Calculated properties

1. tetragonal TaVO$_5$ in I4mm: rev-vdW-DF2 volume 17.0 Å³/atom; vs measured: TaVO5 (Pnma): volume 16.19 Å³/atom (diffraction)
2. GaSe, ultrathin sheet: LDA electron affinity 3.87 eV